Calculated properties

ordered CrSCl₀.₅I₀.₅ in Pmm2, No. 25 by DFT (LDA) => max. atomic spin moment m_s 2.747 Bohr magnetons
Ca₂OsBiO₆ in R3̄, No. 148, -3% (0001) biaxial strain by LMBJ => max. atomic spin moment m_s 2.448 Bohr magnetons
BaSrScFeO6 in F-43m by DFT-HSE06 => max. atomic spin moment m_s 2.786 Bohr magnetons
Na6CrNi5O12 in P-1 by DFT-r2SCAN => max. atomic spin moment m_s 2.500 Bohr magnetons
C₆H₈Cl₆Cu₂N₄ in P1̄, No. 2, -2.4% (001) biaxial strain by HSE06+D3(BJ) (remark: not the ground state) => max. atomic spin moment m_s 0.639 Bohr magnetons
SrB2MnO6 in R-3, spins up-up-down by WC => max. atomic spin moment m_s 2.424 Bohr magnetons, energy relative to the ferromagnetically initialized state 5.664 meV per Mn atom
Zr₂Ti₂CrN₅ in Cm, No. 8, moments aligned in the same direction by DFT-r2SCAN => max. atomic spin moment m_s 2.305 Bohr magnetons
VSe in Cmcm, No. 63 by AM05 => max. atomic spin moment m_s 2.040 Bohr magnetons
CaMnSb₂ in P4/nmm, No. 129, +1.5% (001) biaxial strain by TASK => max. atomic spin moment m_s 4.324 Bohr magnetons
Na₂ScTiO₄ in P2/m, No. 10, +1.6% (001) biaxial strain by DFT-HSE06 => max. atomic spin moment m_s 0.868 Bohr magnetons
FeGaO₃ in P6₃/mmc, No. 194, moments aligned in the same direction by DFT-PBEsol => max. atomic spin moment m_s 4.062 Bohr magnetons; vs measured: FeGaO3 (Pc2_1n, Pna21): ordered moment 3.9 μB (for Fe, Fe1 site)
CaReF₆ in R3̄, No. 148 by DFT (LDA) => max. atomic spin moment m_s 2.159 Bohr magnetons
C₁₄H₂₀MnN₂O₁₀ in P1̄, No. 2 by LDA+U => max. atomic spin moment m_s 4.228 Bohr magnetons
CoRh in P4/nmm, No. 129 by PBEsol+SOC => max. atomic spin moment m_s 1.585 Bohr magnetons, largest magnitude of the atomic orbital moment μ_L 0.065 Bohr magnetons
Ba₂LaRuO₆ in R3̄, No. 148 by B3LYP => max. atomic spin moment m_s 2.133 Bohr magnetons; vs measured: Ba2LaRuO6 (P-1): ordered moment 1.96 μB (powder, for Ru, neutron diffraction)
MnBAsO in Pmc2₁, No. 26 by DFT-HSE06 => max. atomic spin moment m_s 4.248 Bohr magnetons
Y₂FeAu in P4/mmm, No. 123, +0.75% (001) biaxial strain by DFT-HSE06 (remark: doubtful) => max. atomic spin moment m_s 2.750 Bohr magnetons
MnMoO₄ in C2/c, No. 15 by r2SCAN+rVV10 (remark: not the ground state) => max. atomic spin moment m_s 4.446 Bohr magnetons
Sr₂CrTaO₆ in P4/mbm, No. 127 by LDA+U (remark: not the ground state) => max. atomic spin moment m_s 2.743 Bohr magnetons
MnPdSeS₃ in Cm, No. 8, +1.6% strain applied along the [010] axis by rev-vdW-DF2 => max. atomic spin moment m_s 2.670 Bohr magnetons, E_strain 1.533 meV atom⁻¹, σ (uniaxial, tension positive) 1.782 GPa
ErTaO₄ in P2/c, No. 13 by DFT-PBEsol => max. atomic spin moment m_s 2.875 Bohr magnetons
CrHfF₆ in I4/mmm, No. 139, external pressure of 9 GPa by DFT-HSE06 => max. atomic spin moment m_s 3.049 Bohr magnetons
NaAgMnH₆ in F4̄3m, No. 216 by rSCAN => max. atomic spin moment m_s 2.938 Bohr magnetons
CaNiO2 in P4/mmm, at 4 GPa by DFT-HSE06 => max. atomic spin moment m_s 0.001 Bohr magnetons